Calculated properties

compound	space group	case	functional	result	expt.
AlGaIn2Sb2As2	Cm, monoclinic	-	PET-OMAD-S (machine-learned potential)	average volume per atom 28.4 Å³/atom	-
SnSi2Ge	P3m1, trigonal	-	PET-OMAD-S (machine-learned potential)	SnSi3–SnGe3 mixing energy (P3m1 endmembers as reference) 12.71 meV/atom	-
wurtzite boron monophosphide	P6_3mc, hexagonal	(10-10)-oriented surface, 8.3-Å-thick slab	DFT-PBEsol	calculated lowest direct bandgap 1.644 eV	BP (F-43m): smallest direct gap 4.25 eV (film, photo- and electroreflectance)
rock-salt InN	Fm-3m	neutral In vacancy, 32-atom cell, In-rich	DFT-PBEsol	ΔEf 3.94 eV	-
CCOC	I4/mmm, tetragonal	(100)-oriented surface, 5.7-Å-thick slab	DFT-r2SCAN	electron work function 4.67 eV	-
hafnium(IV) oxide	-	(001)-oriented film, ≈10 Å thick, O → Se substitution at the outermost O sites	DFT-PBE	calculated bandgap 2.31 eV	-
InYN2	R-3m, rhombohedral	neutral Y vacancy defect (VY), 28-atom supercell	DFT-PBEsol	calculated largest spacing between adjacent energy levels near the Fermi level 1.577 eV; calculated ε(lowest unoccupied) − ε(highest occupied) 0.000 eV	-
rock-salt PbTe	Fm-3m	(001) surface, 9.8 Å film	r2SCAN+rVV10	E_vac − E_VBM 4.78 eV	PbTe (Fm-3m): ionisation energy 5 eV (sum of gap and electron affinity)